First-principles data

formula, method, V/N [Å³/atom], expt.
wurtzite aluminum nitride, MACE-MPA-0 (machine-learned potential), 10.7, volume 10.43 Å³/atom (diffraction)